InGa3Se3S (space group P3m1), at 6 GPa
functional: r2SCAN+D3(BJ)
cell volume per atom: 22 Å³ per atom

α-quartz SiO2 (space group P3_121, trigonal), -0.5% isotropic strain within the (0001) plane
functional: PET-OMat-S (machine-learned potential)
cell volume per atom: 13 Å³ per atom
observed: unstrained SiO2 (P3221): volume 12.56 Å³/atom (diffraction)

TiMoSi2 (space group Pmm2), +1.5% biaxial strain in the (001) plane
functional: MACE-MPA-0 (machine-learned potential)
remark: doubtful: it relaxed to a cell whose proportions differ from the given one's by over 8%
cell volume per atom: 14 Å³ per atom

WSiC2 (space group R3m, rhombohedral)
functional: DFT-PBEsol
cell volume per atom: 12 Å³ per atom